Computed values

Q: What does r2SCAN+rVV10 give for C4FSi4 (P-3m1)?
A: The formation energy per atom is -0.7 eV atom⁻¹.

Task: estimate the r2SCAN+rVV10 result for a (110)-oriented surface of Ga2I8Mg (C2/m).
Answer: ionization energy 6.6 eV

Task: estimate the r²SCAN result for a (013)-oriented surface of B2NbRe (Amm2).
Answer: surface energy σ 2.2 J/m2

Task: estimate the r²SCAN result for Rh3Sc4Sn (R-3m).
Answer: G-modulus 36 GPa and modulus of elasticity 99 GPa

Task: estimate the r²SCAN result for Nb8O9N7 (P1).
Answer: G-modulus 117 GPa and modulus of elasticity 305 GPa

Task: estimate the r²SCAN result for AsHf4N4Te (Pmma).
Answer: bulk modulus B 156 GPa

Q: What does r2SCAN+rVV10 give for Ba4IN2 (P2/m)?
A: The G-modulus is 12 GPa and the modulus of elasticity is 32 GPa.

Task: estimate the r²SCAN result for AgSe (P63mc).
Answer: magnetization M 0.0 Bohr magnetons per atom

Q: What does HSE06 give for AlAsGa5Sb5 (P3m1)?
A: The calculated VBM–CBM gap is 0.7 eV.

Task: estimate the r2SCAN+rVV10 result for silicon ditelluride (SiTe2) (P63mc).
Answer: V/N 28 A^3/atom

Q: What does HSE06 with spin-orbit coupling where it matters, over all directions give for barium pyroarsenate (Ba2As2O7) (Pnma)?
A: The effective mass of electrons is 0.51 m0.

Q: What does r²SCAN give for FeO48SbSn22 (Cmm2)?
A: The V/N is 12 A^3/atom.

Task: estimate the HSE06 result for O5SSn (C2/c).
Answer: calculated Eg (direct) 4.97 eV

Task: estimate the r²SCAN result for Ga2Ni5Zn3 (C2/m).
Answer: V/N 12 A^3/atom

Task: estimate the r²SCAN result for a (001)-oriented surface of N6Sn2Ti9Zn6 (P-1).
Answer: work function φ 4.7 eV

Q: What does r2SCAN+U+rVV10 give for Co4(H2PO3)(H3PO2)(H2PO2)2Cl5·3H2O (P1)?
A: The calculated VBM–CBM gap is 3.4 eV.

Task: estimate the r2SCAN+rVV10 result for Bi3Cu7Sn6 (R-3m).
Answer: G-modulus 32 GPa and modulus of elasticity 85 GPa

Task: estimate the r2SCAN+U+rVV10 result for ClCu5O4 (P21/m).
Answer: calculated VBM–CBM gap 0.0 eV

Task: estimate the DD-RSH-CAM with spin-orbit coupling result for Cu2La2Se3SrTe3Zn (Cm).
Answer: calculated VBM–CBM gap 2.1 eV

Q: What does r²SCAN give for BF16Mg6Rb (C2/m)?
A: The calculated VBM–CBM gap is 7.5 eV.

Q: What does HSE06 give for STAS (Al3O14Si2Sr3Ta)?
A: The calculated Eg (direct) is 6.46 eV.

Q: What does rev-vdW-DF2 give for L-SbOF (Pnma)?
A: The V/N is 17 A^3/atom.
Experiment gives it a volume of 16.62 Å³/atom (diffraction).

Q: What does HSE06, as a correction to r2SCAN give for a (001)-oriented surface of FNOSr3 (P21/m)?
A: The electron affinity χ calculated with HSE06 is 0.20 eV and the HSE06 ionization potential of the most stable surface is 2.93 eV.

Q: What does r2SCAN+rVV10 give for CdMg2O3 (P-3m1)?
A: The theoretical density is 5.55 g cm⁻³, the ΔE vs. competing phases is 55 meV per atom and the cohesive energy per atom is 4.65 eV atom⁻¹.